- CuF₂ in P4₂/mnm: PBEsol density of states N(E) averaged over approximately E_F ± 0.2 eV 0.420 states/eV per atom, spin polarisation near the Fermi level -97.84 %, maximum site-projected spin moment 0.732 μB [observed: CuF2 (monoclinic distorted rutile, P21/c): ordered moment 0.75 μB (for Cu, neutron powder diffraction)]
- Co2GeSi in Pmn21: PBEsol density of states N(E) averaged over approximately E_F ± 0.2 eV 0.568 states/eV per atom, spin polarisation near the Fermi level -23.50 %, maximum site-projected spin moment 0.307 μB
- Co₃Ni₃Cd₂N₂ in Pmmm, +3% uniaxial deformation along [100]: r2SCAN density of states N(E) averaged over approximately E_F ± 0.2 eV 0.478 states/eV per atom, spin polarisation near the Fermi level -55.43 %, maximum site-projected spin moment 1.396 μB
- Li₃Pb in Fm3̄m: PBE density of states N(E) averaged over approximately E_F ± 0.2 eV 0.327 states/eV per atom, average electron speed at the Fermi level 8.214 10⁵ m/s